Calculations on AuAg (space group R-3m, #166) with LDA yield a density of states within about 0.4 eV of the Fermi level of 0.278 states/eV per atom. Calculations on a neutral S vacancy (site 2 of 3) in Nb2S3Se (space group P-6m2) (36-atom cell) with optB88-vdW (remark: doubtful) yield a density of states within about 0.4 eV of the Fermi level of 0.657 states/eV per atom. With PBE+SOC, we obtain for ordered Hf0.5Zr0.5As (space group P-6m2, #187) a density of states within about 0.4 eV of the Fermi level of 0.339 states/eV per atom. With PBEsol, we obtain for bismuth on the germanium site (3-fold site) in GeSiCSn (space group R3m, #160) (1 in 8) a density of states within about 0.4 eV of the Fermi level of 0.213 states/eV per atom. With LDA, we obtain for TaWS2Se2 (space group P3m1, #156) (under -2.4% of biaxial strain in the (0001) plane) a density of states within about 0.4 eV of the Fermi level of 0.374 states/eV per atom. Calculations on Zr2InC MAX phase (space group P63/mmc, #194) with LDA yield a density of states within about 0.4 eV of the Fermi level of 0.333 states/eV per atom. With GFN1-xTB (tight binding), we obtain for a neutral Ge vacancy (site 6 of 9) in Ge9Sn (space group R3m) (30-atom cell) a density of states within about 0.4 eV of the Fermi level of 0.301 states/eV per atom. Calculations on Co (space group Fm-3m) with r2SCAN yield a density of states within about 0.4 eV of the Fermi level of 0.737 states/eV per atom, a spin polarisation near the Fermi level of -64.75 % and a largest spin moment on one atom of 1.969 μB. Measurements on Co (cubic close-packed (fcc), nanocrystalline, Fm-3m) find an ordered moment of 1.8 μB (film, 21.6 nm, for Co, 300 K, SQUID magnetometry). Calculations on a freestanding sheet of B8C4Te3Se with PBEsol (remark: doubtful) yield a density of states within about 0.4 eV of the Fermi level of 0.219 states/eV per atom. With LDA, we obtain for a neutral molybdenum-site vacancy in TiMoSe2Te2 (space group P-6m2, #187) (24-atom cell) a density of states within about 0.4 eV of the Fermi level of 0.855 states/eV per atom. With LDA, we obtain for a neutral tin-site vacancy in GaSnTe2 (space group P4/mmm, #123) (32-atom cell) a density of states within about 0.4 eV of the Fermi level of 0.509 states/eV per atom. Calculations on neutral interstitial tellurium in Pt3Se4Te2 (space group P-3m1, #164) (36-atom cell) with PBE+D3(BJ) yield a density of states within about 0.4 eV of the Fermi level of 0.340 states/eV per atom. Calculations on ZnCu2O3 (space group Pmmn, #59) with LDA+U yield a density of states within about 0.4 eV of the Fermi level of 0.308 states/eV per atom. With RPBE, we obtain for C substituting for N (next to 3 Ti and 3 V) in VZrTiN3 (space group P3m1) (1 in 12) a density of states within about 0.4 eV of the Fermi level of 0.452 states/eV per atom. With PBE, we obtain for iodine on the sulfur site (next to 3 Sb) in SbNbS4 (space group P-6m2, #187) (1 in 16) a density of states within about 0.4 eV of the Fermi level of 0.554 states/eV per atom. Calculations on a neutral zirconium-site vacancy in ordered Hf0.5Zr0.5N (space group P4/mmm, #123) (under +1% of biaxial strain in the (001) plane, 32-atom cell) with PBE yield a density of states within about 0.4 eV of the Fermi level of 0.304 states/eV per atom. Calculations on NiCu2Al (space group F-43m, #216) with r2SCAN yield a density of states within about 0.4 eV of the Fermi level of 0.391 states/eV per atom. With LDA, we obtain for tin on the aluminum site in C11b Cr2Al (space group I4/mmm, #139) (1 in 9) a density of states within about 0.4 eV of the Fermi level of 0.797 states/eV per atom. Calculations on zinc on the gallium site in Li2IrGa (space group F-43m, #216) (1 in 8) with LDA yield a density of states within about 0.4 eV of the Fermi level of 0.282 states/eV per atom. Calculations on neutral germanium on the silicon site in Ti3Co3GeSi2 (space group P31m, #157) (27-atom cell) with r2SCAN yield a density of states within about 0.4 eV of the Fermi level of 0.654 states/eV per atom. Calculations on LaTi3Si4 (space group Pm, #6) with PBEsol yield a density of states within about 0.4 eV of the Fermi level of 0.632 states/eV per atom. With r2SCAN, we obtain for Pb substituting for Sb in NiSbS (space group P213) (25% Pb) a density of states within about 0.4 eV of the Fermi level of 0.454 states/eV per atom. Calculations on zinc on the indium site in InBSb2 (space group P-4m2, #115) (25% Zn) with PBE yield a density of states within about 0.4 eV of the Fermi level of 0.235 states/eV per atom. With PBE, we obtain for a neutral Se-on-Te antisite in PtSeTe (space group P-3m1) (24-atom cell) a density of states within about 0.4 eV of the Fermi level of 0.366 states/eV per atom. Calculations on As substituting for Pb in TaPbS2 (space group P63/mmc) (1 in 8) with PBEsol (remark: doubtful) yield a density of states within about 0.4 eV of the Fermi level of 0.329 states/eV per atom. With revTPSS, we obtain for Pt4GeSi3 (space group Pm) a density of states within about 0.4 eV of the Fermi level of 0.260 states/eV per atom. Calculations on neutral titanium on the silicon site in TiSiGe (space group P2/c, #13) (24-atom cell) with r2SCAN yield a density of states within about 0.4 eV of the Fermi level of 0.440 states/eV per atom. Calculations on a neutral manganese-site vacancy in CrMnO4 (space group Cmmm, #65) (24-atom cell) with r2SCAN yield a density of states within about 0.4 eV of the Fermi level of 0.227 states/eV per atom, a spin polarisation near the Fermi level of -59.49 %, a net spin moment of the cell of 4.949 μB and a largest spin moment on one atom of 2.342 μB. Calculations on molybdenum on the titanium site (site 1 of 3) in ordered Zr0.5Ti0.5N (space group Pm, #6) (1 in 6) with r2SCAN yield a density of states within about 0.4 eV of the Fermi level of 0.395 states/eV per atom. Calculations on O substituting for N (next to 6 Ti) in Hf2Ti3N5 (space group I4/mmm) (20% O) with PBEsol yield a density of states within about 0.4 eV of the Fermi level of 0.418 states/eV per atom. With PBEsol, we obtain for a freestanding sheet of Pb3Si2C3 a density of states within about 0.4 eV of the Fermi level of 0.208 states/eV per atom. Calculations on NiAg2 (space group Fmmm, #69) with r²SCAN+rVV10 (remark: doubtful) yield a density of states within about 0.4 eV of the Fermi level of 0.720 states/eV per atom.